Calculated properties

crystal  space group  system  measured  functional  remark  result
α-quartz SiO₂(0001) surface  -  9.1 Å film  SiO2 (quartz, P3121): mean surface energy = 0.78 J/m² (powder)  r2SCAN+D4  doubtful: it includes the strain energy of another functional's geometry  E_surf 2.65 J m⁻²
MgGeP₂  No. 122  neutral magnesium-site vacancy, 32-atom cell, from the pure elements  -  MACE-MPA-0 (machine-learned potential)  -  formation energy 2.28 eV
Al2CTe  R3m  (11-20) surface, 11.0 Å film  -  PBEsol  -  IP 4.64 eV
NaYS₂  No. 166  cadmium-on-sodium substitution, 14.3% Cd  NaYS2 (R-3m): band gap = 4.01 eV (doped, band edge in photoluminescence excitation)  LDA  -  calculated widest gap in the density of states around E_F 2.001 eV; calculated energy of the lowest unoccupied state relative to the highest occupied state 0.000 eV
Hf₃Zr₂N₅  No. 71  -  -  AM05  doubtful: it includes the strain energy of another functional's geometry  ΔE_f -1.84 eV atom⁻¹
CaPd₅  No. 191  under +1.6% of biaxial strain in the (0001) plane  -  r²SCAN  -  D(E) averaged from about 0.4 eV below to about 0.4 eV above E_F 0.778 states/eV per atom
Al2NP  P3m1  (11-20) surface, 6.9 Å film  -  PBEsol  -  E_surf 0.48 J m⁻²
CoNiSi2  Pmn21  (010) surface, 15.5 Å film  -  PBEsol  -  D(E) averaged from about 0.2 eV below to about 0.2 eV above E_F 0.570 states/eV per atom